{"formula": "ZrO2", "sg": "Pca2_1, orthorhombic", "case": "(100) slab, 10.6 Å thick layer", "xc": "MACE-MPA-0 (machine-learned potential)", "remark": "doubtful: the cells may differ in a second way, such as a distortion that only some of them made, so their differences needn't come from the stated change", "E_surf [J/m2]": 1.0, "observed": "ZrO2 (monoclinic, P21/c): mean surface energy 2.9 J/m² (surface enthalpy, hydrated surface, averaged over facets, calorimetry on nanoparticles)"}
{"formula": "Nb2C", "sg": "P-3m1, trigonal", "case": "(11-20) slab, 6.2 Å thick layer", "xc": "PBEsol", "mean nearest-neighbour distance [angstrom]": 2.098, "film thickness measured between the outermost atomic centers [angstrom]": 4.521, "shortest interatomic distance [angstrom]": 2.062}
{"formula": "zinc-blende BN", "xc": "revPBE", "mean atomic volume [Å^3/atom]": 6, "observed": "volume 5.91 Å³/atom (diffraction)"}
{"formula": "ilmenite AgBiO3", "xc": "r2SCAN+D4", "DOS near EF (about ±0.4 eV) [states/eV per atom]": 0.656}